* VNbO4 (Cmmm), +3% biaxial strain in the (001) plane, other dimensions held: r2SCAN calculated band gap 0.00 eV
* Ag1 Ba1 La1 O6 Te1 (F4̄3m, #216): r²SCAN+D4 CBM effective mass 0.41 mₑ
* AuAgCd2 (Fm-3m): PBE average DOS within approximately ±0.2 eV of the Fermi level 0.258 states/eV per atom, Fermi velocity averaged over the Fermi surface 14.32 10⁵ m/s
* CuAu-ordered Ga2AsSb (P-4m2), +2.4% biaxial strain in the (001) plane: PBEsol cell volume per atom 26.4 A^3/atom
* Ir1 S6 Sr2 Ti1 (I4/m, #87): PBE cell volume per atom 20.9 A^3/atom
* Ca2 Nb1 O6 V1 (P2₁/m, #11): PBE+U lattice constant a 5.479 angstrom, lattice constant b 7.826 angstrom, unit-cell edge length c 5.667 angstrom, lattice angle β of the conventional cell 90.30 degrees
* ordered InTe₀.₅Se₀.₅, ultrathin sheet, biaxially strained in plane by +0.75%: r2SCAN nearest-neighbor distance averaged over all atoms 2.755 angstrom, vertical distance between the top and bottom atoms 5.387 angstrom, d_min(Se–first shell) 2.699 angstrom, d_max from Se to its first coordination shell 2.699 angstrom
* I6 Pd1 Rb2 (Fm3̄m, #225): B3LYP calculated smallest direct gap 0.850 eV
* ordered Ba₂MgInSi₁.₅Ge₀.₅ (Fmm2, #42), ε_[001] = +1%, uniaxial: PBEsol calculated band gap 0.00 eV
* ordered AlP₀.₆As₀.₄ (R3m, #160): PET-OMat-S+D3(BJ) (machine-learned potential) formation energy -0.50 eV/atom
* Al1 N2 Y1 (I4₁/amd, #141): MACE-MPA-0+D3(BJ) (machine-learned potential) lowest zone-center optical phonon frequency (negative if imaginary) -317.7 cm^-1
* La2CoVS6 (P4/mmm): PBEsol formation energy -1.27 eV/atom
* ordered Cd₀.₅Zn₀.₅Te (P3m1, #156), -0.8% isotropic strain within the (0001) plane: PBEsol perpendicular strain ε⊥ along the (0001) normal 0.543 %
* TiAl (P4/nmm), -1.5% uniaxial strain along [100]: PBEsol (remark: without LO-TO splitting) highest optical phonon frequency at Γ 279 cm^-1
* I1 Li3 S1 (R3, #146): HSE06@PBE calculated band gap 4.49 eV
* ordered InP₀.₅As₀.₅ (P3m1, #156): PET-OMAD-S+D3(BJ) (machine-learned potential) cell volume per atom 26.0 A^3/atom
* Au8 Ca3 (Im3̄m, #229): LDA average DOS within approximately ±0.4 eV of the Fermi level 0.416 states/eV per atom
* cubic BaTiO₃, -4.5% isotropic strain within the (001) plane: PBE cell volume per atom 12.4 A^3/atom [measured: unstrained BaTiO3 (Pm-3m): volume 12.87 Å³/atom (diffraction)]
* Al1 As3 Ga2 (Imm2, #44): PET-MAD-S 1.6 (machine-learned potential) cell volume per atom 22.9 A^3/atom
* ordered Ba₀.₅Sr₀.₅TiO₃ (P4mm, #99), -2% isotropic strain within the (110) plane: PBEsol perpendicular strain ε⊥ along the (110) normal 1.214 %
* Mn3SbBi (R-3m): PBE net magnetic moment μ 1.84 Bohr magnetons per atom
* Ga2 Pd2 Sm1 (I4/mmm, #139), +2% isotropic strain within the (110) plane: LDA perpendicular strain ε⊥ along the (110) normal -1.527 %
* rock-salt InAs (Fm-3m): PBE (remark: without LO-TO splitting) highest optical phonon frequency at Γ 109 cm^-1 [measured: InAs (F-43m): highest zone-centre phonon 221.8 cm⁻¹ (polycrystal, 295 K, micro-Raman)]
* Mg3 S1 Se2 (P6̄m2, #187): r²SCAN+D4 CBM effective mass 0.48 mₑ
* RuMn (Cmmm): PBE (remark: not the ground state) crystallographic density Dx 9.568 g/cm³, nearest-neighbor distance averaged over all atoms 2.556 angstrom, lattice constant a 2.894 angstrom, lattice constant b 4.440 angstrom, unit-cell edge length c 4.215 angstrom, average Mn-site bond length (14 nearest neighbors) 2.775 angstrom
* Al2 Au3 Cu2 Pd2 (P3m1, #156), ε_[0001] = +0.75%, uniaxial: PBEsol calculated band gap 0.00 eV
* rock-salt PbTe (Fm-3m), -1.5% biaxial strain in the (110) plane: GFN1-xTB (tight binding) elastic strain energy 8.094 meV per atom, direction-averaged in-plane stress σip (positive for tension) -2.849 GPa
* C1 Nb2 Si1 (Pmmn, #59), P = 3 GPa: PBE average DOS within approximately ±0.2 eV of the Fermi level 0.587 states/eV per atom
* ordered W₀.₅Mo₀.₅N (P6₃/mmc, #194): vdW-DF-cx calculated band gap 0.00 eV
* Cl6 Cs2 Ti1 (Fm3̄m, #225): r²SCANh calculated band gap 3.41 eV [measured: Cl6 Cs2 Ti1 (Fm-3m): optical gap 2.54 eV (film, optical absorption onset)]
* Au3 Zn1 (Pm3̄m, #221): PBEsol average DOS within approximately ±0.2 eV of the Fermi level 0.320 states/eV per atom, Fermi velocity averaged over the Fermi surface 9.727 10⁵ m/s
* ordered AlP₀.₅As₀.₅ (R3m, #160): r²SCAN+D3(BJ) hole eff. mass (directional harmonic avg.) 0.311 mₑ